At the hybrid DFT (HSE06) level, silver plumbite (C2/c) ((010) plane strained biaxially by +1.2%) shows a calculated E$_{gap}$ of 2.32 eV. In the lab, BaSi2 (P-3m1) shows a volume of 25.20 Å³/atom (diffraction). According to r2SCAN+SOC, barium disilicide (P6$_3$/mmc) has a V/N of 25.3 Å³ per atom.